DFT results

1. CsNaAuBi [Ama2]: GW (G0W0@r²SCAN) calculated minimum direct band gap 1.079 eV
2. trigonal In$_{3}$Rh$_{2}$ [P$\bar{3}$m1], uniaxially strained by -2.4% along [0001]: hybrid DFT (HSE06) lowest optical-branch frequency at the BZ center (negative for an imaginary mode) 104.9 cm^-1
3. tetragonal ordered Mg$_{0.4}$Zn$_{0.6}$O [I4/mmm]: DFT (r2SCAN) orientation-averaged phonon thermal conductivity at 300 K 13.83 W/mK, κ$_{L}$ perpendicular to c at 300 K 15.27 W/mK, orientation-averaged phonon thermal conductivity at 300 K for isotopically pure material 14.07 W/mK
4. rhombohedral silver nitrate (AgNO$_{3}$) [R$\bar{3}$c]: GW (G0W0@HSE06) calculated bandgap 5.38 eV
5. tetragonal PdTa$_{2}$ [I4/mcm]: hybrid DFT (HSE06) calculated bandgap 0.00 eV
6. rhombohedral GaLaPt$_{2}$ [R$\bar{3}$m]: DFT (PBEsol) elastic stiffness c13 83.20 GPa, elastic stiffness c33 133.8 GPa, elastic stiffness c44 29.03 GPa, ħω_p (directional average) 5.314 eV, in-plane Drude plasma frequency 5.811 eV, free-carrier plasma energy in the c direction 4.142 eV
7. orthorhombic GeSi$_{5}$ [Imm2]: DFT (r2SCAN) lowest optical-branch frequency at the BZ center (negative for an imaginary mode) 125.2 cm^-1, orientation-averaged phonon thermal conductivity at 300 K 64.33 W/mK, orientation-averaged phonon thermal conductivity at 300 K for isotopically pure material 71.32 W/mK
8. cubic AgCaGaY [F$\bar{4}$3m]: PET-MAD-S 1.6 (machine-learned potential) polycrystalline shear modulus in the Voigt-Reuss-Hill approximation 30.94 GPa, E$_{VRH}$ 77.57 GPa, elastic stiffness c11 79.71 GPa, elastic stiffness c12 38.87 GPa, elastic stiffness c44 40.88 GPa, Poisson's ratio (Hill) 0.254
9. monoclinic ordered BeCdSe$_{0.5}$S$_{1.5}$ [Pm]: DFT (PBEsol) average volume per atom 19.5 Å³ per atom
10. orthorhombic Ba$_{3}$Ca$_{4}$O$_{7}$ [Immm]: hybrid DFT (HSE06) calculated bandgap 3.78 eV
11. Pb2CdS2Se [P-3m1]: OFR2 average volume per atom 24.5 Å³ per atom
12. trigonal Cd$_{2}$HgMg$_{3}$Se$_{6}$ [P3m1]: DFT (PBEsol) (remark: doubtful) orientation-averaged phonon thermal conductivity at 300 K 2.695 W/mK, κ$_{L}$ perpendicular to c at 300 K 3.387 W/mK, c-axis κ$_{lat}$ at 300 K 1.309 W/mK, orientation-averaged phonon thermal conductivity at 300 K for isotopically pure material 2.775 W/mK
13. tetragonal AlAs$_{5}$Ga$_{2}$Tl$_{2}$ [I$\bar{4}$m2]: DFT (r2SCAN) theoretical density 6.146 g/cc, ⟨d$_{NN}$⟩ 2.517 Å, lattice parameter along the a axis 4.155 Å, c 29.73 Å, avg. NN distance at the Tl site (4 neighbors) 2.672 Å
14. monoclinic Al$_{2}$In$_{4}$NSb$_{5}$ [Pm]: DFT (r2SCAN) (remark: without LO-TO splitting) ω$_{max}$(Γ) 480 cm^-1
15. trigonal NV$_{6}$ [P$\bar{3}$1m]: r²SCAN-L average volume per atom 12.5 Å³ per atom
16. cubic TiW$_{3}$ [Pm$\bar{3}$n]: DFT (r2SCAN) Poisson's ratio (Hill) 0.325, longitudinal wave velocity of the polycrystalline aggregate 5.046 km s⁻¹, polycrystalline transverse sound velocity 2.568 km s⁻¹, θ$_{D}$ from elastic constants 338.9 K
17. ScCd3AlO6 [R3m]: GAM (remark: doubtful: it includes the strain energy of another functional's geometry) formation energy from the elements -1.63 eV per atom
18. rhombohedral BGa$_{3}$P$_{4}$ [R3m]: DFT (LDA) m$_{h}$* (harmonic average over directions) 0.227 m₀
19. Ba2NF [R-3m]: GW (G0W0@PBE) calculated bandgap 1.88 eV
20. hexagonal AgC$_{2}$SbTi$_{4}$ [P$\bar{6}$m2]: hybrid DFT (HSE06) density of states N(E) averaged over approximately E$_{F}$ ± 0.2 eV 0.424 states/eV per atom
21. 2H-MoTe2 [P63/mmc]: DD-r²SCANH calculated minimum direct band gap 1.342 eV; vs lab value: smallest direct gap 1.06 eV (spectroscopic ellipsometry)
22. trigonal BaILuO$_{6}$ [P312], (0001) biaxial strain, ε = +2%: BLYP energy relative to the unstrained structure 7.693 meV/atom, half-trace of the in-plane stress tensor (compression negative) 3.400 GPa
23. C54 Al$_{2}$Ru, uniaxially strained by +0.75% along [010]: evGW0@r²SCAN calculated minimum direct band gap 1.549 eV
24. orthorhombic LaNi$_{2}$OP [Cmcm]: DFT (r2SCAN) density of states N(E) averaged over approximately E$_{F}$ ± 0.2 eV 0.441 states/eV per atom
25. CsK2F3 [P-3m1]: DFT (PBEsol) formation energy from the elements -2.68 eV per atom
26. Al2B [P-3m1], on the lattice of Al2C: r²SCAN+D3(BJ) density of states N(E) averaged over approximately E$_{F}$ ± 0.2 eV 0.328 states/eV per atom, Fermi velocity averaged over the Fermi surface 9.379 10⁵ m/s
27. rhombohedral ordered Mg$_{0.2}$Hg$_{0.4}$Zn$_{0.4}$S [R3m]: DFT (r2SCAN) (remark: doubtful: two programs disagree under PBEsol) c-axis κ$_{lat}$ at 300 K 0.634 W/mK
28. orthorhombic Cu$_{2}$InSr$_{2}$ [Immm]: DFT (PBEsol) theoretical density 5.643 g/cc, ⟨d$_{NN}$⟩ 2.841 Å, lattice parameter along the a axis 4.398 Å, unit-cell parameter b 5.932 Å, c 9.409 Å, avg. NN distance at the Sr site (15 neighbors) 3.495 Å
29. 2H-tin disulfide: HSE06+BSE binding energy E$_{b}$ of the lowest-energy direct exciton 0.323 eV
30. Sr₄AsSbBr₂ [P2/m, no. 10]: DFT (r2SCAN) theoretical density 4.172 g/cc, ⟨d$_{NN}$⟩ 3.188 Å, lattice parameter along the a axis 7.902 Å, unit-cell parameter b 4.672 Å, c 8.114 Å, angle between the a and c axes of the conventional cell 110.1 °
31. rhombohedral ordered ScAsS$_{0.5}$Te$_{2.5}$ [R3m]: DFT (r2SCAN) m$_{h}$* (harmonic average over directions) 0.345 m₀
32. hexagonal CdCsP [P$\bar{6}$m2]: DFT (PBEsol) formation energy from the elements -0.34 eV per atom